| Crystal | Symmetry | Case | experiment | Functional | Bulk modulus [GPa] |
|---|---|---|---|---|---|
| rutile FeF2 | P42/mnm | - | bulk modulus 100 GPa (rutile, single crystal, 298 K, isothermal, high-pressure X-ray diffraction) | revPBE | 84 |
| half-Heusler ZrCoSb | - | - | bulk modulus 135 GPa | DFT (PBE) | 136 |
| Cs2HgCl4 | Pnma | - | - | r²SCAN+D4, Reuss's bound, as under hydrostatic pressure | 10 |
| gallium(III) nitride | - | on the r2SCAN structure | bulk modulus 187 GPa (wurtzite, high-pressure X-ray diffraction) | RPA | 196 |